Simulation summary

When skutterudite iridium triarsenide is calculated with RPBE, the C33 is 240 GPa, the C44 is 78.0 GPa and the C66 is 78.0 GPa.

When buetschliite (K2Ca(CO3)2) is calculated with HSEsol, the C33 is 54.0 GPa, the C44 is 14.8 GPa and the C66 is 43.9 GPa.

When rock-salt samarium(II) telluride (4f electrons in the valence) is calculated with r2SCAN+U, the C33 is 89.7 GPa, the C44 is 16.7 GPa and the C66 is 16.7 GPa.

When α-Mg3Bi2 in P-3m1 is calculated with revPBE+D3, the C33 is 80.9 GPa, the C44 is 21.2 GPa and the C66 is 15.4 GPa.

We ran GGA-PBEsol on Nb4AlC3 in P63/mmc and found that its C33 is 362 GPa, its C44 is 170 GPa and its C66 is 159 GPa.

We ran LAK on mercuric potassium cyanide in Fd-3m and found that its C33 is 26.0 GPa, its C44 is 2.0 GPa and its C66 is 2.0 GPa.

When dilithium tetraborate in I4_1cd is calculated with vdW-DF2, the C33 is 43.8 GPa, the C44 is 54.4 GPa and the C66 is 52.2 GPa. When it is measured, the C33 is 56.8 GPa (tetragonal (4mm), single crystal), the C44 is 57.4 GPa and the C66 is 46.7 GPa (tetragonal (4mm), single crystal).

When α-moly disilicide is calculated with LDA, the C33 is 538 GPa, the C44 is 209 GPa and the C66 is 205 GPa. Experiment gives it a C33 of 514 GPa (C11b, single crystal, 0 K values), a C44 of 207 GPa (C11b, single crystal, 0 K values) and a C66 of 193.6 GPa.